| Crystal | Space group | Case | Functional | Remark | Result | experiment |
|---|---|---|---|---|---|---|
| hcp Ir | P63/mmc | Mn substituting for Ir, 4.17% Mn | PBE | - | electronic DOS in a window of about ±0.4 eV centered on the Fermi energy 1.216 states/eV per atom; near-E_F spin polarization 5.07 %; net spin magnetization integrated over the cell 2.383 μB; largest on-site spin moment 2.907 μB | - |
| CdCl2-type NiI2 | R-3m | - | LDA | not the ground state | largest on-site spin moment 1.155 μB | ordered moment 1.6 μB (for Ni, at 4.2 K) |